First-principles data

| Compound | Symmetry | experiment | Theory | Remark | Formation energy per atom [eV per atom] |
|---|---|---|---|---|---|
| HgAu2SiS2Se2 | Fmm2 | - | DFT (LDA) | - | -0.18 |
| Mg3Ir2Fe | P4/mmm | - | MACE-MPA-0 (machine-learned potential) | not the ground state | -0.10 |
| ZnCo2Ge2 | P-3m1 | - | DFT-PBEsol | - | -0.20 |
| PtTe | R3m | - | TM | - | -0.24 |
| GaCa2SbO6 | C2/m | - | BLYP | doubtful: it includes the strain energy of another functional's geometry | -2.24 |
| CrMoNi8 | P4/m | - | MACE-MPA-0 (machine-learned potential) | - | -0.04 |
| Zr2Ti | P6/mmm | - | DFT-r2SCAN | - | 0.05 |
| antifluorite K2S | - | formation enthalpy -91 kcal/mol (298 K) | DFT (LDA) | - | -1.18 |
| Cs2Cd2BrCl5 | Cm | - | DFT (LDA) | doubtful: it includes the strain energy of another functional's geometry | -1.60 |
| AgLi3Ba4As4 | Imm2 | - | DFT-r2SCAN | - | -1.13 |
| TaNb2Se6H3 | Cm | - | DFT (LDA) | doubtful: it includes the strain energy of another functional's geometry | -0.87 |
| Ti2SnN | R-3m | - | DFT-PBEsol | - | -1.20 |
| Ni2Co4ScLaC2 | I4/mmm | - | PET-OMat-S (machine-learned potential) | - | -0.14 |
| SrGe4O9 | C2 | - | MACE-MPA-0 (machine-learned potential) | - | -2.07 |
| Au2LaRbBr6 | R3 | - | r²SCAN+SOC | doubtful: it includes the strain energy of another functional's geometry | -1.30 |
| CuPtLa2 | Amm2 | - | DFT-PBEsol | - | -0.62 |
| TaWGe2Si2 | Amm2 | - | OFR2 | - | -0.16 |
| PbRhTiLi | F-43m | - | DFT (LDA) | - | -0.48 |
| Mn3FeNi2 | P4/mmm | - | vdW-DF-cx | doubtful: it includes the strain energy of another functional's geometry | 0.19 |
| SbB3O6 | C2 | - | revTPSS | doubtful: it includes the strain energy of another functional's geometry | -2.11 |
| 2H-MoTe2 | P63/mmc | MoTe2 (P21/m): formation enthalpy -84 kJ/mol, or -0.2902 eV/atom (powder, 298.15 K, quoted from O'Hare and Hope) | DFT (LDA) | doubtful: it includes the strain energy of another functional's geometry | -0.27 |
| CaNa4Sb2 | R-3m | - | DFT-PBEsol | - | -0.55 |
| AlGaLa | Amm2 | - | LAK | doubtful: it includes the strain energy of another functional's geometry | -0.70 |
| CuInGa4Te8 | P-42m | - | DFT-r2SCAN | - | -0.39 |
| Ba4BiCl5 | Immm | - | DFT-PBEsol | - | -2.19 |
| K2SiH6 | Fm-3m | - | DFT-HSE06 | - | -0.20 |
| Na2PbSb2 | Ibam | - | PET-OMat-S (machine-learned potential) | - | -0.14 |
| ScIn3Ga2N6 | P3m1 | - | DFT-r2SCAN | - | -0.51 |
| TlCuHfSe3 | Cmcm | - | DFT (LDA) | doubtful: it includes the strain energy of another functional's geometry | -0.84 |
| TiGa3AlO8 | Cm | - | DFT-r2SCAN | - | -2.60 |
| VMg2I6 | P-31m | - | r²SCAN+D3(BJ) | - | -1.34 |
| SnSr6O8 | Fm-3m | - | DFT-r2SCAN | - | -2.79 |